C1 Si3 Tc2 Ti3 [P63/mcm, #193] by DFT-r2SCAN -> magnetic moment 0.00 Bohr magnetons per atom
lithium copper silicide Li6CuSi2 [R-3m, #166] by DFT-r2SCAN -> highest Γ-point phonon frequency without LO–TO splitting 415 1/cm, frequency of the lowest-lying optical mode 101 1/cm, root mean square phonon frequency ω_rms 280 1/cm
F1 H1 O1 Zn1 [Pnma, #62] by DFT-r2SCAN -> volume per atom 9.3 Å³/atom; vs measured: volume = 9.38 Å³/atom (diffraction)
Sc-Pt-Sn compound ScPtSn [F-43m, #216] by r²SCAN, for the best-conducting or the mean polarisation -> lowest plasmon energy (best-conducting or mean polarization) 13.45 eV
CsLiTe [P63/mmc] by DFT-HSE06 -> magnetic moment 0.00 Bohr magnetons per atom
sulvanite-type Cu3TaSe4 [P-43m], temperature: 300, bands: hse06, carriers: electrons, doping: 19 by r²SCAN's bands fitted to HSE06's (with spin-orbit coupling) -> input bandgap (HSE06+SOC) 2.49 eV
gallium selenide GaSe [C2/m, #12] by r²SCAN+rVV10 -> volume per atom 25.7 Å³/atom; vs measured: GaSe (P63/mmc): volume = 24.13 Å³/atom (diffraction)
calcium magnesium phosphide Ca2MgP2 [Cmc21, #36] by DFT-r2SCAN -> volume per atom 23.6 Å³/atom
thallium lead tungsten oxide Tl2PbW2O8 [R-3m, #166] by DFT-HSE06 -> calculated smallest valence-to-conduction band separation at the same k-point 4.57 eV
Lu-Y-Cu compound Lu5YCu4 [P4/mmm, #123] by DFT-r2SCAN -> frequency of the lowest-lying optical mode 35 1/cm, highest Γ-point phonon frequency without LO–TO splitting 138 1/cm, frequency of Y vibrating in phase with its periodic images 87 1/cm
calcium aluminum germanide CaAlGe [P63mc, #186] by DFT-PBEsol -> magnetic moment 0.00 Bohr magnetons per atom
cesium potassium selenide CsKSe3 [Cmc21, #36] by r²SCAN+rVV10 -> static dielectric constant ε_0 7.6